First-principles data

La₂Ni₃PdSb₄ (P-4m2); DFT-r2SCAN; average volume per atom: 21 A^3/atom
Re₂Fe (I4/mmm), nonmagnetic calculation; DFT-r2SCAN; density: 17.75 g cm⁻³; energy of cohesion: 5.99 eV/atom; DOS at the Fermi level: 2.585 per eV per atom
BaTh₄(AsO₄)₆ (C2); DFT-HSE06; calculated band gap: 6.2 eV
VS₂ (P6₃/mmc); r²SCAN+rVV10; sliding barrier ΔE_slide: 2.13 meV/Å²; interlayer sliding barrier (at the harder gap if there are two): 2.13 meV/Å²
wolframite-type NiWO₄; r²SCAN+U+rVV10; average volume per atom: 11 A^3/atom; vs observed: volume 10.65 Å³/atom (diffraction)
Pd₂GaSn₃ (R-3m); DFT-r2SCAN; average volume per atom: 21 A^3/atom
Cd2TeS (Pna21); DFT-r2SCAN; density: 5.33 g cm⁻³; E_compound − E_competing phases: 18 meV/atom; energy of cohesion: 2.51 eV/atom
MnGa₃Nb₁₂O₃₅F (P1); DFT-r2SCAN; average volume per atom: 12 A^3/atom
Tm₈C₃S₆ (P-31m), (2-1-12) facet, against: TiO2; band alignment in G0W0 (on r²SCAN's bands) (remark: 4f levels left out); Ev(rutile TiO₂) − Ev at the G0W0 level: -3.46 eV; minimum band offset relative to rutile TiO₂ (G0W0): -3.46 eV
Mn₂Pd₅In (Pbam); DFT-r2SCAN; maximum on-site magnetic moment: 4.20 μ_B; magnetisation μ0M: 0.88 T; absolute DOS spin polarization at EF: 53 %; FM stabilisation energy against the most favourable competing order: 18 meV per magnetic atom
BN₂S₂OF₇ (P2₁/m); r²SCAN+rVV10; B0: 15 GPa
HfZr2O6 (Pca21), (100) surface; DFT-r2SCAN; surface energy: 1.6 J/m^2